First-principles data

[r²SCAN] monoclinic Co8FeTa3 (C2/m): volume = 12.0 Å³/atom
[r²SCAN+rVV10] orthorhombic silicon dichloride (Cmcm): magnetic moment = 0.00 μB/atom
[r²SCAN+rVV10] triclinic Cd4AuAlB4F28 (P-1): density = 4.60 g/cm³, energy above competing phases = 32 meV/atom, cohesive energy = 4.28 eV/atom
[r²SCAN+U] triclinic Mo7WY8O24 (P1): magnetic moment = 0.00 μB/atom
[r²SCAN] triclinic Nb15MnLaSr7O48 (P1): calculated band gap = 2.67 eV
[PBEsol] monoclinic magnesium metagermanate (C2/m): volume = 10.9 Å³/atom [observed: MgGeO3 (C2/c): volume 10.88 Å³/atom (293 K, diffraction)]
[r²SCAN+D4] monoclinic silver tricyanomethanide (Pc), spin-unpolarized: density = 2.74 g/cm³
[r²SCANh] monoclinic Al8Bi23AgO48 (Pm): volume = 15.1 Å³/atom
[r²SCAN] monoclinic Zn23Pd3 (Pm): magnetic moment = 0.00 μB/atom
[r²SCAN] orthorhombic AuTlS2 (Pmna): volume = 25.4 Å³/atom
[r²SCAN+rVV10] monoclinic phosphorus heptasulfide (P21/c): formation energy = -0.22 eV/atom [observed: formation enthalpy -257.4 kJ/mol, or -0.2425 eV/atom (298 K)]
[r²SCAN] orthorhombic Tb2BaO4 (Cmcm): density = 7.69 g/cm³, energy above competing phases = 45 meV/atom